DFT results

TiPtO4 (space group P-42_1m, #113) by hybrid DFT (HSE06) => calculated band gap 2.6 eV
Ti3B2O (space group C2/m, #12) by hybrid DFT (HSE06) => calculated band gap 0.0 eV
CrMoO3 (space group R-3c, #167) by LDA+U => calculated band gap 0.0 eV
C10H10Br2O2 (space group Cc, #9), P = 2 GPa by r2SCAN0 => calculated band gap 3.5 eV
Zr5TaRu8Ga2 (space group P2/m, #10) by HISS => calculated band gap 0.0 eV
Mg2In3 (space group R-3m, #166), -4.5% equibiaxial strain in (11-20), other strain components zero by optB88-vdW => calculated band gap 0.0 eV
Sr3MoO6 (space group C2/m), at 5 GPa by GW (G0W0 from r2SCAN) => calculated band gap 3.9 eV
RuNi4Al5 (space group P4/mmm), +1.5% uniaxial strain along [001], other dimensions held by DFT (LDA) => calculated band gap 0.0 eV
AuCuSO (space group R3m) by DFT (PBEsol) => calculated band gap 0.0 eV
Pb4SnS3Se2 (space group I4/mmm, #139), under uniaxial strain of +2% in the [110] direction, other dimensions fixed by hybrid DFT (HSE06) => calculated band gap 0.6 eV
W5RuNi2 (space group P-4m2) by hybrid DFT (HSE06) => calculated band gap 0.0 eV
SnAs4Se7 (space group P-3m1) by LDA (VWN) (remark: doubtful: the gap is so narrow that the bands may be crossed or inverted) => calculated band gap 0.1 eV
CsK2AsO4 (space group I-42m, #121), +1% [110] uniaxial strain by WC => calculated band gap 3.6 eV
Zr6MoWN12 (space group Cm), +0.5% uniaxial strain along [010] by hybrid DFT (HSE06) => calculated band gap 2.5 eV
GeSb4S7 (space group P-3m1, #164), +1.5% biaxial strain parallel to (0001) by r2SCAN0 => calculated band gap 1.5 eV
C8H5ClN4 (space group P-1), at 1.5 GPa by HISS => calculated band gap 3.9 eV
Mn3FeB3C (space group Pm, #6) by DFT (PBEsol) => calculated band gap 0.0 eV
Cs3RhH6 (space group Fm-3m, #225) by TPSS => calculated band gap 3.0 eV
ordered Sn0.25Ge0.75Se0.75Te0.25 (space group Amm2, #38) by mBJ => calculated band gap 0.5 eV
C10H6Br2N2O4 (space group P-1), at 2 GPa by optB88-vdW => calculated band gap 1.3 eV
BaF2 (space group P4/nmm) by hybrid DFT (HSE06) => calculated band gap 8.5 eV; vs lab value: BaF2 (Fm-3m): band gap 10.5 eV
ordered Sn1.5Si1.5N4 (space group C2, #5), under uniaxial strain of +1.5% in the [001] direction, other dimensions fixed by evGW0@r2SCAN => calculated band gap 2.8 eV
Na4GaCl5 (space group C2/m, #12), -1% biaxial strain parallel to (001) by hybrid DFT (HSE06) => calculated band gap 4.6 eV
MgZrIrAl (space group F-43m, #216) by hybrid DFT (HSE06) => calculated band gap 1.5 eV